Fe7Ni3 (C2/m), +2% uniaxial strain along [001] by PBEsol -> longest distance from Ni to its first shell of neighbours 2.555 Å, mean transverse strain -0.549 %
ordered SrMg0.25Zn0.75Ge (Pmm2) by HISS (remark: doubtful: it includes the strain energy of another functional's geometry) -> energy relative to the Imm2 order 0.614 meV/atom
Mg2SiO4 (P-3m1), biaxially strained by -0.8% in the (0001) plane by PBEsol+D3(BJ) -> electron effective mass 0.40 electron masses
ZrTe5 (Cmcm), +0.75% uniaxial strain parallel to [001] by r2SCAN+D3(BJ) -> lattice constant a 4.009 Å, lattice constant b 14.73 Å, lattice constant c 13.78 Å, density 5.952 g/cm³, mean distance to the nearest neighbour 2.884 Å, shortest distance from Zr to its first shell of neighbours 2.962 Å; vs observed: ZrTe5 (Cmcm): a = 3.96, b = 14.5, c = 13.78 Å (powder X-ray diffraction, on the paper's own axes); unstrained ZrTe5 (Cmcm): density 6.079 g/cm³ (298 K, pycnometry)
La5ZnPb3 (P6_3/mcm), +1.6% biaxial (0001) strain at constant perpendicular cell length by HSE06 -> density of states within about 0.4 eV of the Fermi level 0.841 states/eV per atom
PbHOBr (P6_3mc) by LDA -> electron effective mass 0.42 electron masses
BaBiN3 (Pm-3m) by TM -> volume 16.8 Å³ per atom
Zn4NiCuGa2 (P4/mmm) by PBEsol (remark: doubtful: the cell is unstable against strain in DFT) -> elastic constant C11 107.8 GPa, elastic constant C12 77.13 GPa, elastic constant C13 93.84 GPa, elastic constant C33 226.7 GPa, elastic constant C44 48.54 GPa
Ca2NiN2 (I4/mmm), [001]–[110] shear strain: +2.4% by r2SCAN -> largest spin moment on one atom 1.073 μB, energy relative to the unstrained cell 1.011 meV/atom, shear stress 0.880 GPa
RbCl2 (I4/mmm) by PBEsol -> hole mass (harmonic mean over directions) 1.164 m_e
CO2 (Pa-3), P = 6 GPa by HSE06+D3 -> lattice constant a 5.130 Å, density 2.166 g/cm³, mean distance to the nearest neighbour 1.158 Å, shortest distance from C to its first shell of neighbours 1.158 Å, longest distance from C to its first shell of neighbours 1.158 Å, change in volume -26.24 %; vs observed: CO2 (C2 type, Pa-3) at ambient pressure: a = 5.63 Å; CO2 (solid, Pa-3) at ambient pressure: density 1.54 g/cm³ (194.7 K, initial density of shock-experiment sample)
Fe2Si (P-62m), at 3 GPa by mBEEF (remark: doubtful: it relaxed to a cell whose proportions differ from the given one's by over 8%) -> volume 11.2 Å³ per atom